Simulation summary

| compound | space group | case | expt. | method | remark | result |
|---|---|---|---|---|---|---|
| Pr3Si6N11 | P4bm | - | - | DFT (r2SCAN) | - | largest ωLO among the polar modes 1181 cm⁻¹ |
| Ge2Sb2S5 | P-3m1 | - | - | r²SCAN + SOC | The undoped crystal's own electrons and holes change the coefficient by 10 μV/K or more up to 10²⁰ per cm³ at 300 K, up to 10²⁰ at 600 K and up to 10²¹ at 900 K, and the second set's often at heavier doping and lower temperature too. Those values, of which some even have their sign reversed, hang on the overlap, and on giving electrons and holes the same relaxation time. r2SCAN can close a real gap. HSE06 gives these bands a gap of 0.07 eV | S (undoped, 300 K) -18 uV/K; S (undoped, 600 K) -46 uV/K; S (undoped, 900 K) -52 uV/K |
| La2HfO5 | #15 | - | - | DFT (r2SCAN) | - | largest ωLO among the polar modes 630 cm⁻¹ |
| ordered KI0.5Br0.5 | #166 | - | - | r²SCAN+rVV10 | - | rms thermal displacement of K atoms parallel to c at 298 K 0.172 angstrom; rms displacement of K perpendicular to c at 298 K 0.172 angstrom; rms thermal displacement of I atoms parallel to c at 298 K 0.168 angstrom; rms displacement of I perpendicular to c at 298 K 0.169 angstrom; rms thermal displacement of Br atoms parallel to c at 298 K 0.170 angstrom; rms displacement of Br perpendicular to c at 298 K 0.168 angstrom |
| Bi2MgTiO6 | R3 | at 300 K | - | DFT (r2SCAN) | - | phonon frequency below which 50% of the heat is carried for a grain size of 100 nm 51 cm⁻¹; phonon frequency below which 90% of the heat is carried for a grain size of 100 nm 242 cm⁻¹ |
| In3HfF7 | #8 | - | - | DFT (r2SCAN) | - | refractive index n for polarisation along θ = 57° from z, φ = 0° from x 1.750; refractive index nb (E ∥ b) 1.868; refractive index n for polarisation along θ = 33° from z, φ = 180° from x 1.930 |
| Ga3AlSb4 | P-43m | - | - | r²SCAN + SOC | The undoped crystal's own electrons and holes change the coefficient by 10 μV/K or more up to 10¹⁸ per cm³ at 600 K and up to 10¹⁹ at 900 K, and the second set's often at heavier doping and lower temperature too. Those values, of which some even have their sign reversed, hang on the gap, and on giving electrons and holes the same relaxation time. r2SCAN usually makes a gap too narrow. HSE06 gives these bands a gap of 0.83 eV | electrical conductivity per relaxation time σ/τ of the undoped material at room temperature 6.1e-05 ×10¹⁸ per Ω m s; electrical conductivity per relaxation time σ/τ of the undoped material at 600 K 0.031 ×10¹⁸ per Ω m s; electrical conductivity per relaxation time σ/τ of the undoped material at 900 K 0.32 ×10¹⁸ per Ω m s |
| Zr3O3N2 | #8 | p-type carriers | - | r²SCAN + SOC | - | (S²σ/τ)_max at room temperature 26 ×10¹⁰ W/(m K² s); (S²σ/τ)_max at T = 600 K 39 ×10¹⁰ W/(m K² s); (S²σ/τ)_max at T = 900 K 47 ×10¹⁰ W/(m K² s) |
| RhAsTe | #198 | at 300 K | - | DFT (r2SCAN) | - | median mean free path of heat-carrying phonons 87 nm; median phonon group velocity (heat-carrying modes) 2.7 km/s; median phonon lifetime (heat-carrying modes) 30 ps |
| AgInSnTe4 | #82 | - | - | DFT (r2SCAN) | - | ordinary refractive index 3.247; refractive index nc (E ∥ c) 3.276 |
| BaSn2F6 | #15 | - | - | hybrid DFT (HSE06) | - | clamped-ion dielectric permittivity ε(∞) 2.78; refraction index 1.67; birefringence δ 0.066; reflectivity below the band gap 0.063; electronic polarizability αe 14.7 Å³ per formula unit |
| paraelectric hexagonal yttrium manganite | #194 | - | YMnO3 (Pnma): highest zone-centre phonon 617.3 cm⁻¹ (powder, polarized micro-Raman at room temperature) | r²SCAN+U | without LO-TO splitting | highest Γ-point phonon frequency 774 cm⁻¹ |
| lanthanum fluoride selenide (LaSeF) | #187 | at 300 K | - | DFT (r2SCAN) | - | median mean free path of heat-carrying phonons 27 nm; median phonon group velocity (heat-carrying modes) 2.5 km/s; median phonon lifetime (heat-carrying modes) 10 ps |
| Ba3LaYS6 | R-3c | - | - | r²SCAN+rVV10 | - | V/N 28.3 Å³/atom |
| Ca4Bi6O13 | #38 | - | - | DFT (r2SCAN) | - | centre wavenumber of the strongest Raman band 583 cm⁻¹; area percentage of the strongest Raman peak 15; scattering efficiency per unit path length and solid angle of the strongest Raman peak 440 ×10⁻⁹ per cm per sr; total Raman efficiency S_tot 3100 ×10⁻⁹ per cm per sr; average electronic permittivity εel 4.99 |
| La3(BO3)S3 | #2 | at 300 K | - | DFT (r2SCAN) | - | phonon frequency below which 50% of the heat is carried for a grain size of 100 nm 59 cm⁻¹; phonon frequency below which 90% of the heat is carried for a grain size of 100 nm 136 cm⁻¹ |